{"compound": "zinc-blende ZnS", "method": "MACE-MPA-0+D3(BJ) (machine-learned potential)", "total-energy difference E − E_P3m1 [meV/atom]": -1.83}
{"compound": "GaAlAs2", "space_group": "P3m1, trigonal", "method": "DFT-LDA", "lowest optical phonon frequency at Γ (imaginary shown as negative) [cm^-1]": 63.77}
{"compound": "NbP2O6", "space_group": "Pbca, orthorhombic", "method": "SevenNet-l3i5 (machine-learned potential)", "lowest optical phonon frequency at Γ (imaginary shown as negative) [cm^-1]": -247.6}
{"compound": "PdNiGaAg", "space_group": "Cm, monoclinic", "method": "DFT (PBE)", "Ga-site bond length averaged over the 12 nearest neighbours [Å]": 2.765}
{"compound": "Pb3Si5", "space_group": "Pmm2", "method": "PET-OMat-S (machine-learned potential)", "remark": "without LO-TO splitting", "highest phonon wavenumber at q = 0 (without LO–TO splitting) [cm^-1]": 451}
{"compound": "NiFe", "space_group": "P-6m2, hexagonal", "method": "DFT (PBEsol)", "mean atomic volume [A^3/atom]": 10.8, "experiment": "NiFe (P4/mmm): volume 11.49 Å³/atom (diffraction)"}
{"compound": "Hf4Co7Ge6", "space_group": "Im-3m", "system": "+2.4% biaxial strain in the (110) plane", "method": "PET-OMat-S (machine-learned potential)", "strain-induced change in total energy [meV/atom]": 16.86, "average in-plane normal stress (+ tensile, − compressive) [GPa]": 7.587}
{"compound": "HfZrSe4", "space_group": "P-3m1, trigonal", "method": "PET-OMAD-S+D3(BJ) (machine-learned potential)", "mean atomic volume [A^3/atom]": 22.5}
{"compound": "LaBiFe2O6", "space_group": "R3", "method": "MACE-MPA-0 (machine-learned potential)", "lowest optical phonon frequency at Γ (imaginary shown as negative) [cm^-1]": 87.84}
{"compound": "Be12Ta", "space_group": "I4/mmm, tetragonal", "method": "DFT-LDA", "N(E) within ~0.4 eV of EF [states/eV per atom]": 0.186}
{"compound": "ZrTiN2", "space_group": "P4/mmm, tetragonal", "method": "PET-OMat-S (machine-learned potential)", "heat of formation [eV atom⁻¹]": -1.73}
{"compound": "bcc W", "method": "DFT (PBE)", "Fermi-level density of states [states/eV per atom]": 0.445, "average electron speed at the Fermi level [10⁵ m/s]": 8.086, "G_VRH [GPa]": 148.4, "Hill-averaged Young's modulus [GPa]": 382.7, "elastic constant C11 [GPa]": 513.6, "elastic constant C12 [GPa]": 198.0, "experiment": "shear modulus 150 GPa (approximate), Young's modulus 411 GPa (fiber), C11 501 GPa (cubic, single crystal, 293 K), C12 206 GPa (single crystal)"}
{"compound": "In2GaAlS6", "space_group": "R3, rhombohedral", "method": "MACE-MPA-0 (machine-learned potential)", "K0 [GPa]": 80}
{"compound": "Cu3TeS3Cl", "space_group": "R3m, rhombohedral", "system": "-2.4% biaxial strain in the (10-10) plane, other dimensions held", "method": "r2SCAN0", "theoretical energy gap [eV]": 2.57}
{"compound": "cubic AlP", "system": "-1.5% uniaxial strain along [110]", "method": "DFT-LDA", "mean atomic volume [A^3/atom]": 19.8}
{"compound": "C14 Laves phase TiFe2", "method": "DFT-LDA", "N(E) within ~0.4 eV of EF [states/eV per atom]": 1.464, "spin polarization ratio near the Fermi energy [%]": -8.84, "largest local magnetic moment (spin contribution) [μB]": 0.914, "experiment": "ordered moment 1.4 μB (for Fe, the largest, on the 6h site, at 4 K)"}